Computed values

LaBiRuO5 (P21/c); r2SCAN+rVV10; V/N: 12.8 Å³/atom
VNb4Ta18CrS16 (Pm); r2SCAN+rVV10; V/N: 17.9 Å³/atom
MoNbZrS5 (P-1); r2SCAN+rVV10; V/N: 19.2 Å³/atom
NH4CuF3 (Pna21); r²SCAN; V/N: 7.8 Å³/atom
Y2Sr2CP2 (P4/nmm); r²SCAN; V/N: 28.7 Å³/atom
ZnMg3O4 (P-6m2); r²SCAN; V/N: 11.1 Å³/atom
Al3O4 (P1); r²SCAN; V/N: 9.5 Å³/atom
lithium nickel phosphate (Cc); r2SCAN+U; V/N: 10.2 Å³/atom [expt.: LiNiPO4 (Pnma): volume 9.81 Å³/atom (diffraction)]
double perovskite TaLa2LiO6; r²SCAN; V/N: 12.9 Å³/atom
ZnZrO3 (Pc); r²SCAN; V/N: 11.6 Å³/atom
Pt4Ge (P4/mbm); r²SCAN; V/N: 15.3 Å³/atom
Ir3BSb (P2_1/m); r2SCAN+rVV10; V/N: 15.3 Å³/atom
LaBiO2 (R-3m); r2SCAN+rVV10; V/N: 20.2 Å³/atom
bismuth disulfide (C2/m); r2SCAN+rVV10; V/N: 24.0 Å³/atom
Y3Ge (P21/m); r²SCAN; V/N: 27.6 Å³/atom
Ti2CoTe5 (P2_1/m); r2SCAN+rVV10; V/N: 26.3 Å³/atom